Task: estimate the PBEsol result for the (110) surface of K4PtNiH4 (P4/mmm) (5.7 Å film).
Answer: film thickness (nucleus to nucleus) 2.971 Å and minimum nearest-neighbour distance 1.564 Å

Task: estimate the PW91 result for the (010) surface of InGaN2 (Pmc21) (11.7 Å film).
Answer: calculated E_g 0.6 eV
When In0.5Ga0.5N (alloy, wurtzite, P63mc) is measured, the band gap is 1.75 eV (film, 295 K, optical absorption).

Q: What does r2SCAN give for a neutral molybdenum-on-ruthenium antisite defect in Mo1 Ru1 V2 (Fm3̄m) (32-atom cell, from the pure elements)?
A: The formation enthalpy is 0.5 eV.

Task: estimate the PBE result for a neutral Ta vacancy in Ta3Sn (Pm-3n) (32-atom cell) (remark: doubtful: the average over energy may be far from the value at the Fermi level itself, and can even change the other way).
Answer: N(E) within ~0.4 eV of E_F 0.861 states/eV per atom